Computed values

Al3GaP2As2 [P-1] by DFT-PBEsol => mean atomic volume 22.1 Å^3/atom
SnGe3Si10 [R3m] by DFT-HSE06 => electronic density of states near the Fermi level (within about 0.4 eV) 0.050 states/eV per atom
Y2Pd6In [P-3m1] by MACE-MPA-0 (machine-learned potential) => shear modulus (VRH average) 19.99 GPa, E_Hill 56.40 GPa, single-crystal elastic constant C11 162.8 GPa, single-crystal elastic constant C12 78.10 GPa, single-crystal elastic constant C13 86.31 GPa, single-crystal elastic constant C33 125.7 GPa
Y3CuSiS7 [P63] by DFT-r2SCAN => formation energy per atom -1.80 eV per atom
Li4Ta7Nb5O32 [P1] by DFT-PBEsol => K_0 111 GPa
PdZrAs2 [P4/nmm], (100) surface plane, thickness t = 5.8 Å by DFT-HSE06 (remark: doubtful) => electronic density of states near the Fermi level (within about 0.2 eV) 0.329 states/eV per atom
InGa6AlN8 [P-4m2], neutral vacant Ga site (Va_{Ga}) (site 2 of 2), 32-atom simulation cell by DD-RSH-CAM => calculated energy of the lowest unoccupied state relative to the highest occupied state 1.413 eV, net μ_spin per cell 3 μ_B, highest spin moment of any atom 0.565 μ_B
TaRuAu [I4mm] by r2SCAN+rVV10+SOC => formation energy per atom -0.24 eV per atom
Ag5Al3 [C2/m], (100) surface plane, thickness t = 13.9 Å by TM => electronic density of states near the Fermi level (within about 0.2 eV) 0.283 states/eV per atom
InGa2Al5P8 [Pm], neutral P vacancy (site 6 of 8), 32-atom cell by r2SCAN+rVV10 (remark: doubtful) => net μ_spin per cell 1 μ_B
Sr3Zn2Sn4 [C2/m], (010) surface plane, thickness t = 9.3 Å by DFT-r2SCAN => work function Φ 3.34 eV
Pd6NiIn5 [Immm], (001) surface, 19.4 Å film by DFT-PBEsol => surface energy γ 0.93 J/m²
FeNi14Si [P4/mmm], neutral Si antisite on the Ni site (Si_{Ni}) (site 3 of 5), 32-atom simulation cell by DFT-r2SCAN => mean outward NN displacement Δr around the defect -0.001 Å, greatest distance moved by any host atom 0.009 Å
Sc2IrCoGa4 [Amm2], (010) surface plane, thickness t = 4.1 Å by HISS => work function Φ 4.34 eV
PdIn [C2/m], (100) surface plane, thickness t = 6.6 Å by DFT-HSE06 (remark: doubtful: it includes the strain energy of another functional's geometry) => surface energy γ 1.32 J/m²
delafossite PtCoO2, substitutional Mn on the Co site (Mn_{Co}), sublattice concentration 1/7 by DFT-r2SCAN => cell length a 2.836 Å, unit cell dimension c 17.88 Å, mean distance between the dopant and its 6 nearest neighbours 1.949 Å, lattice volume change on a per-atom basis 1.488 %
VSnGe [P3212] by r2SCAN+rVV10 => formation energy per atom 0.02 eV per atom
β-CuCNS [P63mc], substitutional W on the Cu site (W_{Cu}), sublattice concentration 1/8 by DFT-PBEsol (remark: doubtful: the moment doesn't fit the electron count, so bands are partly filled on this k-mesh) => net μ_spin per cell 0.775 μ_B, highest spin moment of any atom 0.265 μ_B
LiFeO3 [R-3], substitutional Co on the Fe site (Co_{Fe}), sublattice concentration 1/8 by DFT-r2SCAN => substitution energy 1.64 eV
Sc6AlN7 [R-3m], substitutional C on the N site (C_{N}) (site 1 of 4), with 14.3% carbon by DFT-r2SCAN => cell length a 3.144 Å, unit cell dimension c 54.57 Å, mean distance between the dopant and its 6 nearest neighbours 2.321 Å, lattice volume change on a per-atom basis 1.729 %
InGaNSb [Pmn21], (100) surface plane, thickness t = 9.6 Å by HISS => calculated minimum vertical band gap 1.324 eV
Li2Al2SeS3 [C2] by BEEF-vdW => mean atomic volume 20.8 Å^3/atom
cubic Laves phase NbCr2 by OFR2 => formation energy per atom 0.00 eV per atom [experiment: formation enthalpy -8.701 kJ/mol, or -0.03006 eV/atom (drop solution calorimetry)]
CoPt [I41/amd], (110) surface plane, thickness t = 9.2 Å by DFT-HSE06 (remark: doubtful: the cells may be in different spin or electronic states, so their differences needn't come from the stated change) => electronic density of states near the Fermi level (within about 0.2 eV) 0.324 states/eV per atom, spin polarisation near the Fermi level -31.66 %, highest spin moment of any atom 2.378 μ_B